monocarbonate AFm (Ca4Al2(CO3)(OH)12·5H2O): calculated and measured properties

Volume. Calculations give 8.45 Å³/atom with r2SCAN+rVV10. Measurements give 8.84 Å³/atom (diffraction).

Density. Calculations give 2.28 g/cm³ with r2SCAN+rVV10. Measurements give 2.17 g/cm³ (monocarboaluminate).

Formation energy. Calculations give -1.766 eV/atom with r2SCAN+rVV10. In the lab it is -8250 kJ/mol for Ca4Al2(CO3)(OH)12(H2O)5, or -1.745 eV/atom (formation enthalpy, 298 K).